Simulation summary

Calculations on InNiPd4 (Cmmm) with DFT (PBEsol) yield an atomic volume of 15 Å³ per atom.
With PET-OMat-S+D3(BJ) (machine-learned potential), we obtain for Se (C2/c) (+1% biaxial strain in the (001) plane) an atomic volume of 29 Å³ per atom. When unstrained Se (P21/c) is measured, the volume is 29.25 Å³/atom (150 K, diffraction).